Computed values

| Compound | Space group | System | Theory | Remark | Result | experimental value |
|---|---|---|---|---|---|---|
| NbCuNi6 intermetallic | No. 65 | at 2 gigapascals | PET-OMat-S (machine-learned potential) | - | volume per atom 11.6 Å^3/atom | - |
| titanium bromide (TiBr2) | No. 160 | - | HSE06+D3 | - | lowest q = 0 optical phonon frequency ν_opt (minus sign if imaginary) 126.9 cm⁻¹ | - |
| gallium aluminum nitride (Ga4AlN5) | No. 160 | - | DFT-PBEsol | - | formation energy per atom -0.75 eV atom⁻¹ | - |
| GaAl4N2P3 | No. 119 | - | r2SCAN+SOC | - | computed minimum direct energy gap 0.211 eV | - |
| In2S3 | R-3c | -3% biaxial strain in the (11-20) plane | DFT-HSE06 | - | computed minimum direct energy gap 1.812 eV; energy relative to the unstrained structure 15.64 meV per atom; average in-plane normal stress (+ tensile, − compressive) -3.875 GPa | unstrained In2S3 (β, tetragonal, spinel type, I41/amd): smallest direct gap 2.03 eV |
| magnesium palladium antimonide (Mg2Pd3Sb) | No. 164 | +1.2% (0001) biaxial strain | OFR2 | - | electronic density of states near the Fermi level (within about 0.2 eV) 0.348 states/eV per atom; average in-plane normal stress (+ tensile, − compressive) 2.583 GPa | - |
| L12 Pt3Sn | - | - | sX-LDA | - | computed band-gap energy 0.00 eV | - |
| GeSiC2 | No. 115 | +1% (001) biaxial strain | RS-DDH | - | computed minimum direct energy gap 2.624 eV | - |
| titanium gallium boride (TiGaB) | No. 187 | -0.5% (0001) biaxial strain | DFT-PBEsol | - | electronic density of states near the Fermi level (within about 0.2 eV) 0.154 states/eV per atom; avg. Fermi velocity vF 3.055 10⁵ m/s; energy relative to the unstrained structure 0.795 meV per atom; average in-plane normal stress (+ tensile, − compressive) -2.278 GPa | - |
| CuCo5 intermetallic | No. 189 | - | r2SCAN+SOC | - | net magnetic moment μ 1.46 μ_B/atom | - |
| rhombohedral Al4C3 | - | -4.5% [1-100] uniaxial strain | DD-r2SCANH | - | computed band-gap energy 1.75 eV | unstrained Al4C3 (R-3m): band gap 2.0 eV (approximate value) |
| Li2AgBiBr6 | R3 | - | MACE-MPA-0 (machine-learned potential) | - | volume per atom 29.1 Å^3/atom | - |
| Ti2CoAl3 intermetallic | No. 166 | - | SevenNet-l3i5 (machine-learned potential) | - | volume per atom 14.7 Å^3/atom | - |
| rubidium indium lutetium sulfide (Rb2InLuS4) | No. 10 | - | DFT-PBEsol | - | formation energy per atom -1.37 eV atom⁻¹ | - |
| In2Ga5P3As4 | No. 160 | - | PET-OMAD-S (machine-learned potential) | - | lowest q = 0 optical phonon frequency ν_opt (minus sign if imaginary) 29.62 cm⁻¹ | - |
| Ba3Mg2CdO6 | C2 | - | WC | - | ΔE_mix vs. P3121 BaMgO2 and P3121 BaCdO2 0.514 meV per atom | - |
| BaZrAsPO8 | No. 8 | -2.4% (001) biaxial strain | DFT-r2SCAN | - | lowest q = 0 optical phonon frequency ν_opt (minus sign if imaginary) -54.97 cm⁻¹; mean clamped-ion dielectric constant 3.031; static refractive index n(0) averaged over directions 1.741 | - |
| K2NaLiTeSe | No. 24 | - | PET-MAD-S 1.6 (machine-learned potential) | without LO-TO splitting | maximum zone-center phonon frequency (no LO-TO splitting) 300 cm⁻¹ | - |
| Cu2SiS3 | No. 36 | -3% (001) biaxial strain | DFT-HSE06 | - | computed band-gap energy 2.24 eV | unstrained Cu2SiS3 (phase not stated): band gap 2.56 eV |
| GaAlB2N4 | No. 6 | - | DFT-PBEsol | - | mh* (harmonic average over directions) 0.757 m0; polycrystalline shear modulus in the Voigt-Reuss-Hill approximation 174.0 GPa; VRH Young's modulus 428.2 GPa; Poisson's ratio (Voigt–Reuss–Hill average) 0.231; HV (empirical estimate) 26.27 GPa | - |
| AuPS2 | No. 6 | - | vdW-DF2 | - | lowest q = 0 optical phonon frequency ν_opt (minus sign if imaginary) 81.42 cm⁻¹ | - |
| Cd2Mg3SSe4 | R3m | - | r2SCAN+rVV10 | - | CBM effective mass 0.18 m0 | - |
| In3Ga3As2Bi4 | No. 25 | - | DFT-PBEsol | - | K0 44 GPa | - |
| cesium rubidium telluride (CsRbTe) | No. 129 | +3% (001) biaxial strain | DFT-r2SCAN | - | static dielectric constant κ 6.0 | - |
| rubidium sodium magnesium oxide (RbNaMgO2) | No. 15 | at 5 gigapascals | DFT-PBEsol | - | static dielectric constant κ 10.5 | - |
| MgHg4STe4 | No. 44 | -3% [001] uniaxial strain | N12 | - | energy relative to the unstrained structure 1.976 meV per atom; uniaxial tensile stress (negative in compression) -0.600 GPa | - |
| tin germanide (SnGe7) | No. 25 | - | rSCAN | - | electronic density of states near the Fermi level (within about 0.2 eV) 0.017 states/eV per atom | - |
| Ti3ReCo2 intermetallic | No. 123 | - | DFT-PBEsol | without LO-TO splitting | maximum zone-center phonon frequency (no LO-TO splitting) 332 cm⁻¹ | - |
| TaNO | No. 12 | -1.2% (100) biaxial strain | DFT-r2SCAN | - | volume per atom 13.3 Å^3/atom | unstrained TaNO (C2/m): volume 13.51 Å³/atom (diffraction) |
| lithium lutetium tantalum oxide (LiLu2TaO6) | No. 14 | cell parameters taken from LiLa2TaO6 | DD-r2SCANH | - | computed band-gap energy 6.65 eV | - |
| tantalum molybdenum tungsten boride (Ta3Mo2WB6) | No. 5 | - | DFT-HSE06 | - | computed band-gap energy 0.00 eV | - |
| silver copper chloride (AgCuCl6) | No. 149 | - | DFT-HSE06 | - | lowest q = 0 optical phonon frequency ν_opt (minus sign if imaginary) -144.6 cm⁻¹ | - |